How well do first-principles methods describe Y6Pt13Ga4 (Im-3m)?

Lattice constant a. Calculations give 9.497 Å with r2SCAN. In the lab it is 9.447 Å (293 K, diffraction).

Volume. Calculations give 18.63 Å³/atom with r2SCAN. Experiment gives 18.33 Å³/atom (293 K, diffraction).